Simulation summary

h-lutetium manganite (space group P6_3cm, No. 185)
functional: rVV10
lattice constant a: 6.062 Å
lattice constant c: 11.548 Å
observed: a = 6.046, c = 11.41 Å (hexagonal)

BaSi2O5 (space group Pnma)
functional: HSEsol
volume: 15 Å³/atom
observed: volume = 15.05 Å³/atom (diffraction)

lanthanum oxytelluride (La2O2Te) (space group I4/mmm, No. 139)
functional: SCAN
volume: 22 Å³/atom
observed: volume = 22.13 Å³/atom (diffraction)

orthorhombic strontium plumbate (space group Pnma, No. 62)
functional: optB86b-vdW
volume: 15 Å³/atom
observed: volume = 14.54 Å³/atom (diffraction)

gamma′-Fe4N (space group Pm-3m)
functional: revTPSS
volume: 11 Å³/atom
observed: Fe4N (P-43m): volume = 10.89 Å³/atom (diffraction)

ErPdBi (space group F-43m)
functional: rVV10
isotropic shear modulus: 34.3 GPa
isotropic Young's modulus: 90.0 GPa
isotropic Poisson's ratio: 0.312
elastic constant C11: 121 GPa
elastic constant C12: 59.0 GPa
elastic constant C13: 59.0 GPa
observed: Young's modulus = 110 GPa (half-Heusler, polycrystal, PEM)

matlockite-type strontium fluorochloride
functional: PBE0
calculated band gap: 8.1 eV

rock salt potassium bromide (space group Fm-3m, No. 225)
functional: r2SCAN0
elastic constant C33: 38.9 GPa
elastic constant C44: 5.4 GPa
elastic constant C66: 5.4 GPa
observed: C44 = 5.2 GPa (single crystal, extrapolated to 0 K)

cesium yttrium zinc selenide CsYZnSe3 (space group Cmcm, No. 63)
functional: DFT (r2SCAN)
lattice constant a: 4.156 Å
lattice constant b: 16.064 Å
lattice constant c: 10.977 Å
observed: a = 4.141, b = 15.815, c = 10.928 Å (153 K, diffraction, on the paper's own axes)

ilmenite-type nickel titanate
functional: HSEsol
static dielectric constant: 18
observed: static permittivity = 17.8 (ceramic, microwave frequency (GHz))

rock-salt VN (space group Fm-3m)
functional: revPBE+D3
formation energy: -1.1 eV/atom
observed: formation enthalpy = -220 kJ/mol

orthorhombic perovskite NaOsO3
functional: vdW-DF2
bulk modulus: 143 GPa
observed: bulk modulus = 152 GPa (orthorhombic perovskite, synchrotron XRD compression to 41 GPa)

intermetallic CeIn3 (space group Pm-3m, No. 221)
functional: PBE+D3
remark: in its own antiferromagnetic order
net magnetic moment: 0.0 μB/atom

C14 YOs2 (space group P6_3/mmc, No. 194)
functional: HSEsol
formation energy: -0.3 eV/atom
observed: formation enthalpy = -74.4 kJ/mol (powder, direct synthesis calorimetry at 1473 K)

A-type praseodymium(III) oxide
functional: rev-vdW-DF2
volume: 16 Å³/atom
observed: Pr2O3 (P321): volume = 15.40 Å³/atom (diffraction)

alpha-boron suboxide
functional: r2SCANh
calculated least direct gap: 2.73 eV

nickel (Ni)
functional: optB86b-vdW
spin moment of Ni: 0.68 μB
observed: ordered moment = 0.6 μB (for Ni, reduced to saturation at 0 K)

CsCl-type cobalt aluminide
functional: rVV10
formation energy: -0.6 eV/atom
observed: formation enthalpy = -108 kJ/mol, or -0.559 eV/atom

tetragonal scheelite bismuth vanadate (space group I4_1/a, No. 88)
functional: HSE06, corrected for spin-orbit coupling
calculated least direct gap: 3.28 eV

thorium oxysulfide (ThOS) (space group P4/nmm, No. 129), at the r2SCAN geometry
functional: DD-RSH-CAM with spin-orbit coupling
calculated least direct gap: 2.17 eV
observed: band gap = 2.22 eV (single crystal, single-crystal optical absorption)

manganese distannide (MnSn2) (space group I4/mcm, No. 140)
functional: HSEsol
net magnetic moment: 1.2 μB/atom

ReB4 (space group P63/mmc)
functional: revTPSS
volume: 8 Å³/atom

Cr3Si (space group Pm-3n)
functional: MS2
net magnetic moment: 0.0 μB/atom

Sr2Co2O5 (space group Ima2)
functional: DFT (r2SCAN)
spin moment of Co: 2.69 μB
spin moment of O: 0.30 μB
observed: ordered moment = 3.12 μB (for Co, give or take 0.13, the larger of two, on the octahedral site, at 10 K, by neutron diffraction, on a powder)